Simulation summary

Compound; Symmetry; System; Method; Remark; Result; observed
FrK2F3; P-3m1; -; DFT-r2SCAN; -; "calculated max. energy gap near EF 6.017 eV; calculated HOMO-LUMO gap 6.017 eV"; -
hexagonal cadmium(II) telluride; -; Ta replacing Cd, 1 in 18; HSE03; doubtful; calculated max. energy gap near EF 0.703 eV; CdTe (P63mc): band gap = 1.47 eV (film, UV-Vis absorption)
Pt₂Pd₈Sn; P1̄; neutral Pd vacancy defect (site 1 of 4), 33-atom cell; DFT-r2SCAN; -; "mean outward displacement of first-shell atoms from the defect site -0.045 angstrom; largest atomic shift in the host crystal 0.093 angstrom"; -
Li₂AgAsS₄(100) slab; I4̄2m; 8.3 Å film; DFT-HSE06; -; calculated E_gap 2.0 eV; -
WPd₁₂; Im3̄; Co replacing Pd, 1 in 24; SOGGA; -; "electronic DOS in a window of about ±0.4 eV centered on the Fermi energy 1.111 states/eV per atom; DOS spin polarization near EF -11.39 %; net spin magnetisation per cell 2.804 Bohr magnetons; largest local spin magnetic moment μ_spin 2.032 Bohr magnetons"; -
MnFeNiGa(110) slab; F4̄3m; 8.0 Å film; TM; -; net magnetization 1.2 Bohr magnetons per atom; -
Rb2AuCuTe2; C2/m; (010) surface, 8.1 Å film; DFT-HSE06; -; surface energy σ 0.3 J/m²; -
Hf₄Ti₂Si₃Ge; Amm2; -; HISS; -; "electronic DOS in a window of about ±0.4 eV centered on the Fermi energy 0.521 states/eV per atom; energy of mixing ΔE_mix (reference states: Hf₂TiSi₂ and Hf₂TiGe₂, both in space group P4/mbm) 0.590 meV atom⁻¹"; -